DFT results

compound  space group  case  method  volume [Å3/atom]  experiment
BaLa3As3S  P-6m2  -  MACE-MPA-0 (machine-learned potential)  34.5  -
YScCo2Ga10  Pmmm  -  PET-OMat-S (machine-learned potential)  16.9  -
GePb3C3Sn  Pm  -  MACE-MPA-0 (machine-learned potential)  21.2  -
ordered Ge0.75Si0.25  P3m1  -  MACE-MPA-0 (machine-learned potential)  22.7  -
Li6SiWTe8  P-42m  +0.8% biaxial strain parallel to (001)  r2SCAN+rVV10  34.1  -
YNiAl  P-62m  -  SevenNet-l3i5 (machine-learned potential)  18.2  -
MnFe6Co  P4/mmm  P4/mmm order with 0% unlike pairs  MEAM (force field)  11.7  -
In6As3SbP2  P31m  -3% [0001] uniaxial strain  PET-OMAD-S+D3(BJ) (machine-learned potential)  26.9  -
Sm6Co2Ga  Immm  -  DFT (PBE)  25.8  -
RhPtCuAl  F-43m  at 3 gigapascals  DFT (PBEsol)  13.6  -
FeNi2  Fd-3m  -  EAM (force field)  11.4  -
Ni2CuSn  P3m1  -3% biaxial strain parallel to (0001)  DFT (PBE)  13.0  unstrained Ni2CuSn (Fm-3m): volume 13.05 Å³/atom (diffraction)
CoPd2Ni  P4/mmm  -1.5% biaxial strain parallel to (110)  EAM (force field)  13.0  -
Ga5AlN3Sb3  Pm  +1% biaxial strain parallel to (010)  MACE-MPA-0 (machine-learned potential)  23.1  -
ScMg3  Pm-3m  -  DFT (PBE)  22.9  -
NiPd  P-3m1  -1% [11-20] uniaxial strain  EAM (force field)  13.1  -